Calculated properties

- orthorhombic calcium tin oxide: r2SCAN formation energy -2.50 eV per atom
- K4Re2OCl10 in #139: r2SCAN formation energy -1.65 eV per atom
- uranium ruthenium antimonide (URuSb) in #189: r2SCAN formation energy -0.51 eV per atom
- Cs2HgInBr6 in Fm-3m: r2SCAN formation energy -1.33 eV per atom
- CuRhTeSe3 in #4: r2SCAN formation energy -0.32 eV per atom
- cesium cobalt vanadium chloride (Cs2CoVCl6) in #164: r2SCAN+U+rVV10 formation energy -1.81 eV per atom
- LuBi in P63/mmc: r2SCAN formation energy -0.90 eV per atom
- neodymium rhodium silicide (NdRhSi) in #109: r2SCAN formation energy -0.99 eV per atom
- cadmium platinum sulfide (CdPt3S4) in #47: r2SCAN formation energy -0.51 eV per atom
- chalcopyrite lithium indium selenide in #122: HSEsol formation energy -1.00 eV per atom
- Pb3Th2Si3O13 in #173: r2SCAN formation energy -2.81 eV per atom
- TlScS2 in P63/mmc: r2SCAN formation energy -1.56 eV per atom
- thallium barium iodide (TlBaI3) in #148: HSEsol formation energy -1.44 eV per atom
- YBCO (Ba2YCu3O7): r2SCAN formation energy -2.06 eV per atom; vs experiment: formation enthalpy -2660 kJ/mol (solution calorimetry)
- lead bismuth iron selenide (PbBiFeSe4) in #44: r2SCAN formation energy -0.41 eV per atom
- KNaSeF6 in P21/m: r2SCAN formation energy -2.34 eV per atom
- lithium strontium aluminum fluoride in #163: HSE06 formation energy -3.74 eV per atom
- manganese(III) oxyhydroxide in #33: r2SCAN+U+rVV10 formation energy -1.65 eV per atom; vs experiment: MnO(OH) (monoclinic, P21/c): formation enthalpy -577 kJ/mol (298 K)
- rubidium lithium gadolinium bromide (Rb2LiGdBr6) in #225: PBE formation energy -1.80 eV per atom
- chromium ruthenium iridium oxide (CrRuIrO6) in #102: r2SCAN formation energy -1.45 eV per atom
- strontium nickel oxide (Sr8Ni8O23) in #194: r2SCAN+U formation energy -1.83 eV per atom
- WMo2N2 in I4/mmm: PBE formation energy -0.21 eV per atom
- cesium magnesium phosphide (Cs4MgP2) in #166: r2SCAN+rVV10 formation energy -0.47 eV per atom
- monoclinic zinc tungstate: r2SCAN+rVV10 formation energy -2.18 eV per atom; vs experiment: formation enthalpy -294.6 kcal/mol (sanmartinite, 298 K)
- lanthanum uranium nitride (La2UN2) in #164: HSE06 formation energy -1.20 eV per atom
- potassium platinum sulfide (KPt2S3) in #166: r2SCAN formation energy -0.81 eV per atom
- Ce3TiBi5 in P63/mcm: r2SCAN+rVV10 formation energy -0.86 eV per atom
- 3C-SiC in F-43m: r2SCAN+rVV10 formation energy -0.32 eV per atom; vs experiment: formation enthalpy -65.3 kJ/mol, or -0.338 eV/atom (β, cubic, 298 K)
- B2PN in #122: r2SCANh formation energy -0.47 eV per atom
- intermetallic EuMg2In5 in #123: PBE formation energy -0.24 eV per atom
- V2B4O11 in P1: r2SCAN+U formation energy -2.44 eV per atom
- LaAsBr6 in #143: r2SCAN formation energy -1.36 eV per atom